{"compound": "RbAlS2", "space_group": "Immm", "method": "DFT (r2SCAN)", "volume [Å³ per atom]": 28.9}
{"compound": "V2AlC MAX phase", "space_group": "P6_3/mmc", "system": "-1.6% isotropic strain within the (11-20) plane", "method": "DFT-PBEsol", "volume [Å³ per atom]": 11.4}
{"compound": "Ga2AlN2P", "space_group": "P3m1", "system": "at 20 GPa", "method": "PET-OMat-S (machine-learned potential)", "volume [Å³ per atom]": 12.4}
{"compound": "β-Si3N4", "space_group": "P63/m", "method": "PET-OMat-S (machine-learned potential)", "volume [Å³ per atom]": 10.6, "observed": "volume 10.40 Å³/atom (295 K, diffraction)"}
{"compound": "MnFeSn", "space_group": "Pnma", "system": "-1.2% biaxial strain in the (001) plane", "method": "DFT-PBEsol", "volume [Å³ per atom]": 14.3}
{"compound": "2H delafossite AgAlO2", "method": "SOGGA11", "volume [Å³ per atom]": 11.2, "observed": "volume 11.09 Å³/atom (diffraction)"}
{"compound": "Zr6CrSb2", "space_group": "P-62m", "method": "HISS", "volume [Å³ per atom]": 21.3}
{"compound": "V8CrMo3", "space_group": "C2/m", "system": "+1% biaxial strain in the (100) plane", "method": "DFT (r2SCAN)", "volume [Å³ per atom]": 13.8}
{"compound": "CoCu6Al7", "space_group": "P2/m", "system": "-1.5% isotropic strain within the (001) plane", "method": "PET-OMat-S (machine-learned potential)", "volume [Å³ per atom]": 12.9}
{"compound": "Ti2CoIrGe2", "space_group": "Pmc2_1", "method": "DFT (LDA)", "volume [Å³ per atom]": 14.0}
{"compound": "Ta4NbV3Fe4", "space_group": "P2/m", "method": "DFT-PBEsol", "volume [Å³ per atom]": 13.9}
{"compound": "TiRhCuSn", "space_group": "F-43m", "method": "hybrid DFT (HSE06)", "volume [Å³ per atom]": 15.3}
{"compound": "Ru5Ge", "space_group": "Cmmm", "method": "PET-OMat-S (machine-learned potential)", "volume [Å³ per atom]": 14.1}
{"compound": "AlBrI2", "space_group": "P-1", "system": "at 8 GPa", "method": "HSE06+D3", "volume [Å³ per atom]": 27.0}
{"compound": "MgPb4SSe4", "space_group": "I4/m", "system": "-1% isotropic strain within the (001) plane", "method": "PET-OMAD-S (machine-learned potential)", "volume [Å³ per atom]": 25.9}
{"compound": "LiRuPb2O6", "space_group": "I4/m", "method": "MACE-MPA-0 (machine-learned potential)", "remark": "doubtful: it relaxed to a cell whose proportions differ from the given one's by over 8%", "volume [Å³ per atom]": 12.9}